Calculated properties

We ran GGA-PBEsol on ordered Cd₀.₈Mg₀.₂Se₀.₂Te₀.₈ (R3m, No. 160) (remark: without LO-TO splitting) and found that its highest Γ-point phonon frequency is 266 1/cm.
We ran r²SCAN on ScZnAsSe (R3m, No. 160) (remark: without LO-TO splitting) and found that its highest Γ-point phonon frequency is 274 1/cm.
When CdZn4S3Te2 (R3m) (+1.5% biaxial strain in the (11-20) plane) is calculated with Stillinger-Weber (force field) (remark: without LO-TO splitting), the highest Γ-point phonon frequency is 428 1/cm.
In the lab, MgO (rocksalt, Fm-3m) shows a highest zone-centre phonon of 396 cm⁻¹ (single crystal, 300 K, infrared spectroscopic ellipsometry). We ran GGA-PBEsol on MgO (R3m, No. 160) (remark: without LO-TO splitting) and found that its highest Γ-point phonon frequency is 648 1/cm.